CoZn3 (space group P63/mmc) / r2SCAN, at 300 K with vibrations / phonon-corrected volume V at room temperature from the r2SCAN meta-GGA 13.03 Å³ per atom
VRuO4 (space group P2/c) / r2SCAN meta-GGA / volume 11.7 Å³ per atom
Zr2TeO6 (space group P2_1/c) / r2SCAN meta-GGA / electronic dielectric constant 4.98
BeCu2GeS4 (space group I-4), temperature: 300, grain: 20 / Boltzmann equation in PET-MAD, on a structure that the potential relaxed and DFT didn't / orientationally averaged lattice thermal conductivity κ_lat with grain-boundary scattering (d = 20 nm, T = 300 K, ML potential, BTE) 1.47 W/(m·K)
Ti2ZrZn3N6 (space group Pna2_1) / r2SCANh / calculated electronic band gap 3.44 eV
C40 NbSi2 (space group P6222) / r2SCAN meta-GGA / volume 14.6 Å³ per atom; vs experimental value: volume = 14.60 Å³/atom (diffraction)
WSnZnBaO6 (space group R3m) / r2SCAN meta-GGA / optical dielectric constant calculated with r2SCAN 4.82
Sn2Zn4SeS3Cl8 (space group Pm) / r2SCAN+rVV10 / calculated Kane energy parameter of the lowest vertical band-to-band transition 0.03 eV